Crystal; Symmetry; Case; Theory; Remark; Largest on-site spin moment [μB]; lab value
Hf2Ta2Mo5Cr3; P6_3/mmc, no. 194; -; PBE; -; 0.000; -
ScBi2FeO6; R3; -; SCAN; not the ground state; 4.100; -
HfTa2TiO8; Cmmm, no. 65; -; HSE06; -; 0.886; -
Mn3Sn; P6_3/mmc, no. 194; -1% biaxial strain in the (0001) plane; PBE; -; 1.797; unstrained Mn3Sn (P63/mmc): ordered moment = 3 μB (for Mn, by neutron diffraction)